Computed values

Experiment gives unstrained Au2Na (Fd-3m) a volume of 20.16 Å³/atom (diffraction). According to PBEsol, C15 Au$_{2}$Na (-1% biaxial strain in the (001) plane) has a volume of 20.0 Å3/atom.
According to GFN1-xTB (tight binding), InGaAs2 [P3m1] (+0.8% biaxial strain in the (0001) plane) has a volume of 25.5 Å3/atom.
In the lab, unstrained F2Ni (P42/mnm) shows a volume of 11.12 Å³/atom (diffraction). According to LDA, rutile F$_{2}$Ni [P4$_{2}$/mnm] (+3% biaxial strain in the (001) plane) (remark: doubtful) has a volume of 10.3 Å3/atom.
According to PBEsol, NbPF [Cmmm] has a volume of 15.9 Å3/atom.
According to MACE-MPA-0 (machine-learned potential), tetragonal CIn$_{2}$O [P4/mmm] (-2% biaxial strain in the (001) plane) has a volume of 13.4 Å3/atom.
In the lab, unstrained CFe3 (Pnma) shows a volume of 9.67 Å³/atom (140 K, diffraction). According to SevenNet-0 (machine-learned potential), cementite (CFe$_{3}$) (+1% uniaxial strain along [001]) has a volume of 9.5 Å3/atom.
At the PBE+D3(BJ) level, monoclinic AsIn$_{3}$PSb [Cm] (+2.25% biaxial strain in the (001) plane) shows a volume of 30.0 Å3/atom.
Measurements on Na2Te (Fm-3m) find a volume of 32.60 Å³/atom (diffraction). According to SevenNet-l3i5 (machine-learned potential), Na2Te [Fm-3m] has a volume of 33.1 Å3/atom.
According to PBEsol, orthorhombic Ag$_{3}$Cu$_{3}$Sn$_{2}$ [Amm2] (-1.6% biaxial strain in the (001) plane) has a volume of 16.0 Å3/atom.
At the PBE level, orthorhombic C$_{5}$Si$_{4}$Zr [Imm2] shows a volume of 11.6 Å3/atom.
At the PBEsol level, trigonal Si$_{5}$Sn [P3m1] shows a volume of 22.2 Å3/atom.
According to PET-MAD-S 1.6 (machine-learned potential), TiRe3S4Te4 [R3m] has a volume of 21.9 Å3/atom.
At the r2SCAN level, tetragonal BaBiNaO$_{6}$Zr [P4/nmm] shows a volume of 14.5 Å3/atom.
According to PBE, Sn2ZnSeTe2 [P-3m1] has a volume of 28.1 Å3/atom.
According to PBE, rock-salt PSn (+1.5% uniaxial strain along [001]) has a volume of 22.0 Å3/atom.
At the PET-OMAD-S (machine-learned potential) level, Y3Si2Cl [P-3m1] shows a volume of 23.7 Å3/atom.